{"formula": "Ga3AlP2As2", "sg": "Cm", "xc": "DFT (r2SCAN)", "theoretical density [g/cm3]": 4.318, "mean nearest-neighbour distance [Å]": 2.389, "lattice parameter a [Å]": 14.60, "b [Å]": 3.924, "unit-cell parameter c [Å]": 6.789, "lattice parameter β (conventional cell) [deg]": 117.7}
{"formula": "TiSnSi2Ge4", "sg": "P222_1", "case": "superlattice period 2 + 2", "xc": "DFT (PBE)", "average volume per atom [Å³/atom]": 24.5}
{"formula": "Y2TaNbO8", "sg": "P-4m2", "case": "superlattice period 2 + 2", "xc": "DFT (PBEsol)", "formation enthalpy [eV atom⁻¹]": -3.20}
{"formula": "HfVSiGe", "sg": "Pmm2", "xc": "rVV10", "calculated band-gap energy [eV]": 0.00}
{"formula": "BaSrZr2O6", "sg": "P4/mmm", "case": "superlattice period 1 + 1", "xc": "MACE-MPA-0 (machine-learned potential)", "average volume per atom [Å³/atom]": 15.1}
{"formula": "TaVNb2As2P2", "sg": "Pmn21", "case": "2 + 2 superlattice", "xc": "DFT (PBE)", "density of states within about 0.4 eV of the Fermi energy [states/eV per atom]": 0.346}
{"formula": "In4N2SbAs", "sg": "Pmm2", "case": "superlattice period 2 + 2", "xc": "r2SCAN+D4", "remark": "doubtful: it includes the strain energy of another functional's geometry", "formation enthalpy [eV atom⁻¹]": 0.05}
{"formula": "HgZnSeS", "sg": "R3m", "case": "superlattice period 1 + 1", "xc": "PBE0", "calculated band-gap energy [eV]": 1.10}
{"formula": "indium monosulfide (InS)", "case": "two-dimensional crystal, bilayer, 180° twist, S on top of S", "xc": "hybrid DFT (HSE06)", "calculated band-gap energy [eV]": 2.47}
{"formula": "HfZrS2TeSe", "sg": "Pm", "case": "superlattice period 1 + 1", "xc": "DFT (PBE)", "density of states within about 0.4 eV of the Fermi energy [states/eV per atom]": 0.154}
{"formula": "MnFeCo2Pt2Ni2", "sg": "P4/mmm", "case": "2 + 2 superlattice", "xc": "DFT (PBE)", "average volume per atom [Å³/atom]": 12.6}
{"formula": "La2Pt4AlGeSi2", "sg": "P2_1/m", "case": "superlattice period 2 + 2", "xc": "MACE-MPA-0 (machine-learned potential)", "average volume per atom [Å³/atom]": 19.2}
{"formula": "ordered GaTe0.5Se0.5", "case": "two-dimensional crystal, bilayer, 180° twist, Te on top of Ga", "xc": "DFT-LDA", "remark": "doubtful", "ionization energy [eV]": 5.68}
{"formula": "YTlOSe", "sg": "Pmm2", "xc": "DFT (PBEsol)", "hole effective mass (harmonic mean over directions) [mₑ]": 0.502}
{"formula": "NiPtPd2Si4", "sg": "Pm", "case": "superlattice period 1 + 1", "xc": "LDA (VWN)", "density of states within about 0.4 eV of the Fermi energy [states/eV per atom]": 0.284}
{"formula": "Ru2ZnSn", "sg": "P4/mmm", "xc": "PET-OMat-S (machine-learned potential)", "bulk modulus B0 [GPa]": 173}
{"formula": "PdPtAs4", "sg": "C2", "case": "superlattice period 2 + 2", "xc": "HSE06@PBE", "remark": "doubtful: the k-points may have missed a band edge, or a crossing of bands", "calculated band-gap energy [eV]": 1.25}
{"formula": "TaS2", "case": "sheet, two layers, parallel, S over a deeper S", "xc": "DFT-LDA", "workfunction [eV]": 5.34}
{"formula": "Ga2NP", "sg": "P3m1", "xc": "DFT (r2SCAN)", "remark": "doubtful: it includes the strain energy of another functional's geometry", "formation enthalpy [eV atom⁻¹]": -0.30}
{"formula": "Cu2InSb", "sg": "Pmn2_1", "xc": "DFT (r2SCAN)", "remark": "doubtful: it includes the strain energy of another functional's geometry", "formation enthalpy [eV atom⁻¹]": 0.07}
{"formula": "Ni3S2", "sg": "R32", "measured": "a = 5.731, c = 7.119 Å (diffraction), density = 5.87 g/cm³ (heazlewoodite, calculated from X-ray cell)", "xc": "DFT (PBEsol)", "lattice parameter a [Å]": 5.637, "unit-cell parameter c [Å]": 7.002, "theoretical density [g/cm3]": 6.209, "mean nearest-neighbour distance [Å]": 2.217, "average distance from S to its 6 nearest neighbors [Å]": 2.234}
{"formula": "SrCaN", "sg": "P2/m", "case": "superlattice period 1 + 1", "xc": "PET-OMat-S (machine-learned potential)", "average volume per atom [Å³/atom]": 27.1}
{"formula": "In2Al2P2BiSb", "sg": "Pm", "case": "superlattice period 1 + 1", "xc": "DFT (PBE)", "average volume per atom [Å³/atom]": 28.6}
{"formula": "CuRuRhNiAl4", "sg": "Pm", "case": "superlattice period 2 + 2", "xc": "DFT (r2SCAN)", "average distance from Ru to its 8 nearest neighbors [Å]": 2.542, "average distance from Cu to its 8 nearest neighbors [Å]": 2.575}